{"formula": "Ca2BiNbO6", "sg": "P4/mmm, #123", "xc": "DFT (PBE)", "volume [Å³/atom]": 15}
{"formula": "Sn2PtS5Se", "sg": "P3m1, #156", "case": "-0.5% uniaxial deformation along [0001]", "xc": "HSE06@PBE", "calculated band gap [eV]": 1.1}
{"formula": "Ru3Rh", "sg": "P-6m2, #187", "xc": "DFT (PBEsol)", "lowest optical phonon at the zone centre (negative if imaginary) [cm⁻¹]": 129.4}
{"formula": "MgZn3S2Te2", "sg": "P3m1", "xc": "DFT (PBE)", "energy of formation [eV/atom]": -0.7}
{"formula": "PtAg3", "sg": "Pm-3m, #221", "xc": "DFT (PBE)", "mean Fermi velocity [10⁵ m/s]": 8.425, "shear modulus (Hill average) [GPa]": 34.21, "Young's modulus (Hill average) [GPa]": 93.62, "elastic constant C11 [GPa]": 138.4, "elastic constant C12 [GPa]": 108.4, "elastic constant C44 [GPa]": 58.86}
{"formula": "Ga5AlN4P2", "sg": "P3m1, #156", "case": "-4.5% biaxial strain parallel to (0001), zero out-of-plane strain", "xc": "DFT (PBE)", "mean distance to the nearest neighbour [Å]": 1.993, "shortest distance from Ga to its first shell of neighbours [Å]": 1.935, "longest distance from Ga to its first shell of neighbours [Å]": 2.202}
{"formula": "NiAs-type SnCu", "sg": "P63/mmc", "xc": "rVV10", "volume [Å³/atom]": 20, "measured": "volume = 19.33 Å³/atom (diffraction)"}
{"formula": "SiGe7", "sg": "P-43m", "xc": "DFT (r2SCAN)", "volume [Å³/atom]": 23}
{"formula": "BaCu2PAs", "sg": "I4mm, #107", "xc": "DFT (PBE)", "remark": "doubtful: it includes the strain energy of another functional's geometry", "energy of formation [eV/atom]": -0.5}
{"formula": "GeSi2N4", "sg": "Imma, #74", "case": "+0.8% equibiaxial strain in (001)", "xc": "GFN1-xTB (tight binding)", "remark": "without LO-TO splitting", "top optical phonon [cm-1]": 730}
{"formula": "trigonal Te", "sg": "P3121", "case": "-2.4% biaxial strain in the (0001) plane, other dimensions held", "xc": "PBE+D3(BJ)", "remark": "without LO-TO splitting", "top optical phonon [cm-1]": 129, "measured": "unstrained Te (trigonal, P3121): highest zone-centre phonon = 140 cm⁻¹ (300 K, Raman scattering)"}
{"formula": "rock salt ZnO", "sg": "Fm-3m, #225", "case": "-0.8% equibiaxial strain in (001)", "xc": "RPBE", "mean electron mass [m_e]": 0.20, "measured": "unstrained ZnO (P63mc): electron mass = 0.28 m_e (density-of-states)"}